Simulation summary

formula & symmetry & system & theory & remark & result & observed \\
\hline
In$_3$P$_2$Sb & #119 & - & GGA-PBEsol & - & calculated HOMO-LUMO gap 0.000 eV & - \\
Sn$_6$C$_5$Ge & #156 & As$_{C}$ defect (site 5 of 5), on 1 of 15 sublattice sites & r²SCAN & doubtful: it includes the strain energy of another functional's geometry & substitution energy 0.07 eV & - \\
AlGaH6 & Imma & - & AM05 & - & maximum zone-centre phonon frequency ω$_{max}$ of the modelled cell 1783 1/cm; excess enthalpy over a mechanical mixture of Fd-3m AlH$_3$ and Fd-3m GaH$_3$ 9.956 meV per atom & - \\
1T-SnSSe & - & two-dimensional (2D) nanosheet, layer count 2 & PBE+D3(BJ) & doubtful & electron affinity χ 5.54 eV & - \\
Hf$_2$ZrW$_2$N$_5$ (hafnium zirconium tungsten nitride) & #44 & - & r²SCAN & - & electronic density of states near the Fermi level (within about 0.4 eV) 0.309 states/eV per atom & - \\
CuAu-ordered InGaSb2 & P-4m2 & - & PET-MAD-S 1.6 (machine-learned potential) & - & maximum zone-centre phonon frequency ω$_{max}$ of the modelled cell 203.6 1/cm; excess enthalpy over a mechanical mixture of F-43m InSb and F-43m GaSb 20.28 meV per atom & - \\
W2MoSi6 & Immm & (010) surface, 7.9 Å film & GGA-PBE & - & ⟨d$_{NN}$⟩ 2.550 Å; distance between the top and bottom atomic planes of the slab 6.380 Å; shortest nearest-neighbor distance 2.537 Å & - \\
WMoSe$_4$ (tungsten molybdenum selenide) & #51 & two-dimensional (2D) nanosheet, layer count 2 & HSE06@PBE & - & calculated energy band gap 1.72 eV & Mo0.5W0.5Se2 (monolayer, P63/mmc): optical gap 1.65 eV (monolayer, 12 K, photoluminescence) \\
Al$_3$P$_2$As(11-20) & #156 & 7.8 Å slab & HSE06@PBE & - & calculated lowest direct band-gap energy E$_{dir}$ 2.165 eV & - \\
ZnSnO3 & C2/m & (100) surface, 12.6 Å film & GGA-PBE & - & electron affinity χ 5.58 eV & - \\
Ta2Nb3CN4 & I4/mmm & (110) surface, 4.4 Å film & GGA-PBE & - & electronic density of states near the Fermi level (within about 0.2 eV) 0.555 states/eV per atom & - \\
SnSi3 & P-3m1 & neutral Si-on-Sn antisite, 32-atom cell, Sn-rich & GGA-PBEsol & - & formation energy -0.57 eV & - \\
Nb$_2$MnSi$_6$ (niobium manganese silicide) & #21 & (001) facet, 6.5 Å slab & GGA-PBE & - & electronic density of states near the Fermi level (within about 0.2 eV) 0.677 states/eV per atom; highest spin moment of any atom 0.002 μB & - \\
RuNiSi4 & P4/mmm & (101) surface, 9.5 Å film & GGA-PBEsol & - & E$_{vac}$ − E$_F$ 5.03 eV & - \\
Ba$_2$GeSe$_2$TeS & #6 & - & MACE-MPA-0 (machine-learned potential) & - & maximum zone-centre phonon frequency ω$_{max}$ of the modelled cell 338.6 1/cm & - \\
beta-germanium nitride(0001) & #176 & 4.7 Å slab & PBE0@PBE & - & calculated energy band gap 1.97 eV & - \\